ordered Ga0.8Al0.2Bi (I-4) by PBEsol -> ΔH_f 0.07 eV/atom
Ni3Sn3In (Cm) by vdW-DF2 -> ΔH_f 0.04 eV/atom
ordered Mg0.5Zn0.5O (P4/mmm), +2% uniaxial strain along [100] by HSE06 -> calculated E_g^dir 4.782 eV [experimental value: Mg0.5Zn0.5O (alloy, P63mc): band gap = 4.5 eV (film)]
Sc7GaN8 (P-6m2) by PET-OMAD-S (machine-learned potential) -> ΔH_f -1.74 eV/atom
cubic CaTiO3 (Pm-3m) by PBEsol -> VRH Poisson's ratio 0.255, longitudinal sound velocity v_l (polycrystalline) 9.210 km/s, polycrystalline transverse sound velocity 5.281 km/s, Debye temperature derived from elastic moduli 776.8 K [experimental value: CaTiO3 (Pnma): Debye temperature = 750 K; CaTiO3 (orthorhombic, Pnma): transverse speed of sound = 5.07 km/s (polycrystal); CaTiO3 (perovskite, Pnma): Poisson's ratio = 0.25, longitudinal speed of sound = 8.84 km/s (isotropic aggregate)]
ordered Sn0.25Ge0.75Se (Cm), +4.5% shear strain between [001] and [010] by PBEsol -> strain energy 8.437 meV/atom, shear stress component 2.789 GPa
GaAl5P3As3 (P3m1), +2% biaxial strain in the (0001) plane by PBEsol -> hole effective mass (harmonic mean over directions) 0.265 m0, strain energy 8.942 meV/atom, average in-plane stress (σ_xx + σ_yy)/2 (tensile > 0) 3.229 GPa
ordered In0.5Al0.5P0.5Sb0.5 (P3m1) by PET-OMat-S (machine-learned potential) -> volume per atom 28.2 Å³ per atom
AgNiAsBr (R3m), at 4.5 GPa by r²SCAN -> calculated VBM–CBM gap 0.00 eV
PbZnSe2 (R-3m), at 1 GPa by r²SCAN -> volume per atom 23.4 Å³ per atom
rhombohedral Ba2BiTaO6, -2% biaxial strain in the (0001) plane by HSE06@PBE -> calculated VBM–CBM gap 3.74 eV [experimental value: Ba2BiTaO6 (R-3): band gap = 3.2 eV (film, 40 nm, optical absorption)]
AgInTe2 (silver indium ditelluride) (P-4m2), at 1 GPa by PBE -> volumetric strain -2.458 %
Ta3WS8 (Imm2), +1.2% biaxial strain in the (010) plane by LDA -> calculated VBM–CBM gap 0.00 eV
orthorhombic nickel monosilicide (Pnma), +2% biaxial strain in the (001) plane by GFN1-xTB (tight binding) (remark: doubtful: it relaxed to a cell whose proportions differ from the given one's by over 8%) -> lowest zone-centre optic mode frequency (negative when imaginary) 58.45 cm⁻¹
NbNi3 (Pm-3m) by PBE -> elastic stiffness constant C12 175.1 GPa, elastic stiffness constant C44 29.24 GPa, largest local magnetic moment (spin contribution) 0.249 μB, VRH Poisson's ratio 0.423, longitudinal sound velocity v_l (polycrystalline) 5.231 km/s, polycrystalline transverse sound velocity 1.914 km/s
ordered Sc0.75In0.25N (R-3m), +2.4% uniaxial strain along [0001] by PBEsol -> hole effective mass (harmonic mean over directions) 0.394 m0, strain energy 7.210 meV/atom, uniaxial stress σ (positive in tension) 8.610 GPa